Calculated properties

At the SevenNet-0+D3(BJ) (machine-learned potential) level, kyanite (Al₂SiO₅) ([001] axis strained uniaxially by -1.5%) shows a volume per atom of 9.2 Å³/atom. Measurements on unstrained Al2SiO5 (P-1) find a volume of 9.14 Å³/atom (diffraction).
At the PET-OMat-S (machine-learned potential) level, orthorhombic SbNbO₄ in No. 65 shows a volume per atom of 13.9 Å³/atom. Experimentally, SbNbO4 (Pna21) has a volume of 13.47 Å³/atom (diffraction).
At the DFT-PBE level, monoclinic ZrTi₅N₆ in No. 12 ([100] axis strained uniaxially by +2.4%) shows a volume per atom of 10.2 Å³/atom.
According to DFT-PBE, A15 Mo₃Os in No. 223 has a volume per atom of 15.5 Å³/atom. Experiment gives it a volume of 15.33 Å³/atom (diffraction).
According to PBE+D3(BJ), orthorhombic B₄N₃As in No. 44 has a volume per atom of 10.9 Å³/atom.
According to DFT-PBEsol, tetragonal ordered In₀.₁₂₅Al₀.₈₇₅N in No. 123 has a volume per atom of 9.0 Å³/atom.
At the PBE+D3 level, trigonal SnSi₅C₆ in No. 156 shows a volume per atom of 11.3 Å³/atom.
According to DFT (LDA), orthorhombic BaPbZr₂O₆ in No. 25 ([001] axis strained uniaxially by +3%) has a volume per atom of 14.3 Å³/atom.
At the MACE-MPA-0 (machine-learned potential) level, cubic Ag₂LiScCl₆ in No. 225 (pressure: 6 GPa) shows a volume per atom of 20.8 Å³/atom.
At the DFT-PBE level, hexagonal Mg₅Co₉P₇ in No. 174 ([0001] axis strained uniaxially by -2%) (remark: doubtful: the cell isn't fully relaxed) shows a volume per atom of 12.6 Å³/atom.
At the PET-OMAD-S (machine-learned potential) level, BN in P-6m2 shows a volume per atom of 5.8 Å³/atom. In experiments on BN (F-43m), the volume is 5.91 Å³/atom (diffraction).
According to vdW-DF, FeCoSi4 in R-3m (-2.4% uniaxial strain along [1-100]) has a volume per atom of 13.5 Å³/atom.
According to DFT-PBE, InNaO in P4/mmm (-0.5% biaxial strain in the (001) plane) has a volume per atom of 17.6 Å³/atom.
According to DFT-PBEsol, tetragonal Co₆PtPd in No. 123 has a volume per atom of 11.6 Å³/atom.
According to SevenNet-l3i5 (machine-learned potential), hexagonal NiAs in No. 194 (initially wurtzite) has a volume per atom of 17.3 Å³/atom. As measured, it has a volume of 14.07 Å³/atom (diffraction).
At the DFT-PBEsol level, Sr3Zr2TiO9 in Cmmm shows a volume per atom of 13.3 Å³/atom.
According to DFT-PBE, orthorhombic VMnGa₅ in No. 65 has a volume per atom of 15.3 Å³/atom.
According to MACE-MPA-0 (machine-learned potential), tetragonal KLi₂PS₄ in No. 121 has a volume per atom of 21.9 Å³/atom.
At the MACE-MPA-0 (machine-learned potential) level, A15 V₃Si in No. 223 (under biaxial strain of +2% in the (001) plane) shows a volume per atom of 13.0 Å³/atom. As measured, unstrained V3Si (Pm-3n) has a volume of 13.15 Å³/atom (diffraction).
According to DFT-PBE, tetragonal V₈RuSn₄Si₂ in No. 121 has a volume per atom of 16.0 Å³/atom.
According to DFT-PBEsol, cubic Ni₂AuGe in No. 225 (pressure: 3 GPa) has a volume per atom of 12.7 Å³/atom.
At the DFT-PBEsol level, Sr2ZrTiO6 in Amm2 shows a volume per atom of 13.2 Å³/atom.
According to DFT-r2SCAN, cubic Li₂PdAl in No. 216 has a volume per atom of 14.0 Å³/atom. Experiment gives it a volume of 13.72 Å³/atom (diffraction).
At the rigid-ion Morse (force field) level, GeSi3O8 in P312 shows a volume per atom of 17.6 Å³/atom.